formula	symmetry	system	lab value	theory	result
monoclinic Ca6S5Se	C2/m	uniaxially strained by -2% along [100]	-	r2SCAN	lattice constant a 6.886 Å; lattice parameter b 12.22 Å; lattice parameter c 7.056 Å; crystallographic density Dx 2.843 g/cm^3; mean nearest-neighbour distance 2.827 Å; distance from calcium to the closest atom in its first coordination shell 2.796 Å
cubic Hf3TaN	Pm-3m	-	-	r2SCAN	lattice constant a 4.431 Å; crystallographic density Dx 13.94 g/cm^3; mean nearest-neighbour distance 2.399 Å
PtSe2	R-3m	at 2 GPa	PtSe2 (P-3m1) at ambient pressure: density = 9.53 g/cm³	r2SCAN+D3(BJ)	lattice constant a 3.670 Å; lattice parameter c 16.58 Å; crystallographic density Dx 9.092 g/cm^3; mean nearest-neighbour distance 2.499 Å; distance from selenium to the closest atom in its first coordination shell 2.499 Å; longest Se bond length in the first coordination shell 2.499 Å
tetragonal CdHgS2	P-4m2	under 8 GPa	-	HSE06	lattice constant a 4.040 Å; lattice parameter c 11.35 Å; crystallographic density Dx 6.763 g/cm^3; mean nearest-neighbour distance 2.466 Å
trigonal CaMgVI6	P312	(0001) in-plane biaxial strain of -1%	-	HSE06+D3	lattice constant a 7.281 Å; lattice parameter c 7.147 Å; crystallographic density Dx 4.436 g/cm^3; mean nearest-neighbour distance 2.901 Å; distance from magnesium to the closest atom in its first coordination shell 2.919 Å; longest Mg bond length in the first coordination shell 2.919 Å
monoclinic SnSi3	Cm	(001) in-plane biaxial strain of +3%	-	HSE06	lattice constant a 13.77 Å; lattice parameter b 4.156 Å; lattice parameter c 6.913 Å; crystallographic density Dx 3.472 g/cm^3; mean nearest-neighbour distance 2.440 Å; distance from tin to the closest atom in its first coordination shell 2.584 Å
tetragonal HfAg2	P4/nmm	under 5 GPa	-	r2SCAN	lattice constant a 3.120 Å; lattice parameter c 11.19 Å; crystallographic density Dx 12.01 g/cm^3; mean nearest-neighbour distance 2.857 Å; distance from silver to the closest atom in its first coordination shell 2.807 Å; longest Ag bond length in the first coordination shell 3.475 Å
trigonal TiSi3C4	P3m1	-	-	r2SCAN	lattice constant a 3.126 Å; lattice parameter c 10.40 Å; crystallographic density Dx 3.398 g/cm^3; mean nearest-neighbour distance 1.906 Å
tetragonal YScIn2N4	P4/mmm	-	-	r2SCAN	lattice constant a 4.684 Å; lattice parameter c 4.711 Å; crystallographic density Dx 6.741 g/cm^3; mean nearest-neighbour distance 2.342 Å; distance from yttrium to the closest atom in its first coordination shell 2.342 Å; longest Y bond length in the first coordination shell 2.355 Å
SiC	Cmmm	-	SiC (6H, P63mc): density = 3210 kg/m³ (300 K)	r2SCAN+D3(BJ)	lattice constant a 3.790 Å; lattice parameter b 9.626 Å; lattice parameter c 3.141 Å; crystallographic density Dx 2.324 g/cm^3; mean nearest-neighbour distance 1.620 Å; distance from carbon to the closest atom in its first coordination shell 1.370 Å
orthorhombic BaCaGa4O8	Imm2	under 5 GPa	BaCaGa4O8 (Imm2): a = 8.254, b = 9.208, c = 5.161 Å (293 K, diffraction, on the paper's own axes)	r2SCAN	lattice constant a 8.079 Å; lattice parameter b 9.067 Å; lattice parameter c 5.076 Å; crystallographic density Dx 5.218 g/cm^3; mean nearest-neighbour distance 1.928 Å; distance from barium to the closest atom in its first coordination shell 2.715 Å
monoclinic Cd2Hg3ZnS6	Cm	-	-	HSE06	lattice constant a 15.24 Å; lattice parameter b 4.115 Å; lattice parameter c 9.817 Å; crystallographic density Dx 6.064 g/cm^3; mean nearest-neighbour distance 2.488 Å; interaxial angle β in the conventional cell 105.3 degrees
Zr2Cu2GeSiAs2	P-4m2	-	-	r2SCAN	lattice constant a 3.680 Å; lattice parameter c 9.691 Å; crystallographic density Dx 7.088 g/cm^3; mean nearest-neighbour distance 2.596 Å
trigonal CMo2	P-3m1	-	a = 3.002, c = 4.729 Å (Mo2C type, pseudohexagonal), density = 9.06 g/cm³ (Mo2C type, hexagonal, x-ray)	r2SCAN	lattice constant a 3.051 Å; lattice parameter c 4.645 Å; crystallographic density Dx 9.042 g/cm^3; mean nearest-neighbour distance 2.112 Å; average distance between Mo and its 3 nearest neighbours 2.112 Å
orthorhombic Hf3CO2	Immm	-	-	r2SCAN	lattice constant a 3.179 Å; lattice parameter b 4.502 Å; crystallographic density Dx 13.25 g/cm^3; mean nearest-neighbour distance 2.227 Å; distance from oxygen to the closest atom in its first coordination shell 2.272 Å
CdZn4S3Te2	R3m	+0.75% biaxial strain in the (11-20) plane	-	HSE06	lattice constant a 4.125 Å; lattice parameter c 50.81 Å; crystallographic density Dx 4.860 g/cm^3; mean nearest-neighbour distance 2.429 Å; distance from zinc to the closest atom in its first coordination shell 2.338 Å; longest Zn bond length in the first coordination shell 2.667 Å